Simulation summary

formula	symmetry	system	functional	remark	result
Rb6AlSb3	P21/m, no. 11	-	r2SCAN+rVV10	-	net magnetic moment μ 0.00 μ_B/atom
InAl31Ge16Te16	P2, no. 3	-	HSEsol	-	ΔEf -0.26 eV atom⁻¹
Ir8SbAs23	Pm, no. 6	-	DFT (r2SCAN)	-	volume per atom 19.5 Å³/atom
W4Cr5	I4/mmm, no. 139	-	DFT (LDA)	-	net magnetic moment μ 0.00 μ_B/atom
RbLi6TaO6	R-3m	(10-11) surface	r2SCAN+rVV10	-	E_vac − E_VBM 3.67 eV
SrLaGa3O7	Cmm2, no. 35	-	DFT (r2SCAN)	-	ΔEf -2.67 eV atom⁻¹
Sr2Pt3Ga5	Ibam, no. 72	-	DFT (r2SCAN)	-	crystallographic density Dx 9.37 g/cm3; energy above the convex hull of competing phases -9 meV atom⁻¹; energy of cohesion 4.34 eV atom⁻¹; Fermi-level density of states 0.35 per eV per atom
CaZn2F6	Pnma, no. 62	ion: Mn2+	a hybrid's calculation of manganese's light (HSE06 ΔSCF on r2SCAN+U's structure, scaled to measurement)	-	emission energy Eem of Mn²⁺ 2.132 eV
LiCu2	Fd-3m	(111) surface	DFT (r2SCAN)	on (111), O next to Li, H to Cu	kinetic barrier to dissociation of surface-bound H2O with the r2SCAN meta-GGA 0.48 eV; H2O dissociation TS energy (r2SCAN) -0.271 eV
TiNb2O7	P1, no. 1	-	hybrid DFT (HSE06)	-	theoretical E_gap 3.63 eV
W3MoSe8	P-6m2, no. 187	Nb_{W}	r2SCAN+rVV10, against HSE06's band edges	-	ionisation energy of the defect's deepest level with respect to the closer band edge 0.24 eV; niobium acceptor ionization energy 0.24 eV
HoAgTe2	P-421m, no. 113	-	r2SCAN+rVV10	-	ΔEf -1.07 eV atom⁻¹